First-principles data

Within r²SCAN, LiCaLu$_{31}$O$_{46}$($\bar{1}$11) surface (P1, triclinic) (remark: may be polar) is found to have an E$_{surf}$ of 1.11 J/m^2.

Ni$_{3}$Ge$_{2}$ (Cmcm, orthorhombic) was studied in r²SCAN, where its ΔH$_{f}$ equals -0.25 eV/atom.

Rb2Te3 (Cmc21) was studied in r2SCAN+rVV10, where its V/N equals 40.3 Å3/atom. In experiments on Rb2Te3 (Pnma), the volume is 40.83 Å³/atom (diffraction).

Within r²SCAN, the (101) surface of Zr4BC (Imma) is found to have an E$_{vac}$ − E$_{F}$ of 4.19 eV.

rock-salt LaP (Fm$\bar{3}$m, cubic) was studied in the study of doping limits (r2SCAN, against HSE06's band edges), where its E$_{pin}$(p-type) − E$_{VBM}$ equals -0.42 eV and its n-type Fermi-level limit below E$_{C}$ equals -2.59 eV.

Sc$_{9}$Co$_{4}$Ga$_{2}$Ge (P4/mmm, tetragonal) was studied in r²SCAN, where its bulk modulus B equals 83 GPa.

CsLi$_{2}$AlO$_{3}$ (Ama2, orthorhombic) was studied in G0W0@r2SCAN, where its smallest direct quasiparticle gap from G0W0 on top of r2SCAN equals 6.75 eV and its energy difference between the lowest direct and fundamental quasiparticle gaps (G₀W₀, r²SCAN starting point) equals 0.00 eV.

Within r²SCAN, TiVSb$_{4}$ (P4/mcc, tetragonal) (spin-restricted) is found to have a calculated band gap E$_{g}$ of 0.00 eV.